Calculated properties

Within TASK, Rb on the K site (site 2 of 3) in Cu₂NaK₃P₂ in Pm, No. 6 (1 in 12) is found to have a calculated widest gap near the Fermi level of 1.660 eV and a calculated gap between filled and empty levels of 1.660 eV. A Ge-on-As substitution (Ge_{As}) (site 2 of 3) in orthorhombic Al7As5Sb2 in Imm2 (Ge doping level: 10%) was studied in DFT-PBEsol, where its calculated widest gap near the Fermi level equals 0.617 eV and its calculated gap between filled and empty levels equals 0.000 eV. monoclinic Hg2CdS3 in Cm was studied in HISS+SOC, where its calculated widest gap near the Fermi level equals 1.403 eV and its calculated gap between filled and empty levels equals 1.403 eV. Within HISS, Ge substituting for Bi (site 2 of 2) in Y3BiO7 in P-1 (1 in 4) is found to have a calculated widest gap near the Fermi level of 2.746 eV, a calculated gap between filled and empty levels of 0.532 eV, a net spin moment of the cell of 1 μB and a largest spin moment on one atom of 0.302 μB. Within DFT-HSE06, a neutral Hg vacancy (V_{Hg}) (site 2 of 2) in orthorhombic Hg2Cd2MgS5 in Imm2 (30 atoms per supercell) (remark: doubtful: the moment doesn't fit the electron count, so bands are partly filled on this k-mesh) is found to have a calculated widest gap near the Fermi level of 1.599 eV, a calculated gap between filled and empty levels of 0.000 eV, a net spin moment of the cell of 1 μB and a largest spin moment on one atom of 0.151 μB. Experimentally, undoped NbLaO4 (monoclinic fergusonite, C2/c) has a band gap of 4.35 eV (powder, UV-vis diffuse reflectance). A Se-on-Nb substitution (Se_{Nb}) in fergusonite NbLaO4 (1 of 4 replaced) was studied in DFT-r2SCAN (remark: doubtful), where its calculated widest gap near the Fermi level equals 1.548 eV. Within DD-r2SCANH, tetragonal Ga6PAs5 in P-4m2 is found to have a calculated widest gap near the Fermi level of 1.452 eV and a calculated gap between filled and empty levels of 1.452 eV. Measurements on undoped AlCuTe2 (I-42d) find a band gap of 2.06 eV. Within DFT-HSE06, a Zn-on-Cu substitution (Zn_{Cu}) in tetragonal AlCuTe2 in I-42d (1 of 8 replaced) is found to have a calculated widest gap near the Fermi level of 1.968 eV and a calculated gap between filled and empty levels of 0.000 eV. A neutral O vacancy (V_{O}) (site 1 of 3) in β-Ni2P2O7 (33 atoms per supercell) was studied in r2SCAN+rVV10 (remark: not the ground state), where its calculated widest gap near the Fermi level equals 2.215 eV and its calculated gap between filled and empty levels equals 2.215 eV. Mn substituting for Fe in SrRuFeO6 in P312 (1 in 6) was studied in HSEsol, where its calculated widest gap near the Fermi level equals 1.146 eV, its calculated gap between filled and empty levels equals 0.256 eV, its net spin moment of the cell equals 35 μB and its largest spin moment on one atom equals 2.743 μB. A Zr-on-Bi substitution (Zr_{Bi}) (site 1 of 3) in monoclinic Bi3Sc2SbTe9 in Cm (Zr doping level: 16.7%) was studied in HSE06+D3(BJ) (remark: doubtful), where its calculated widest gap near the Fermi level equals 0.760 eV. monoclinic Cu4Tl3NaTe2O12 in C2/m was studied in DFT-r2SCAN (remark: not the ground state), where its calculated widest gap near the Fermi level equals 0.901 eV and its calculated gap between filled and empty levels equals 0.901 eV.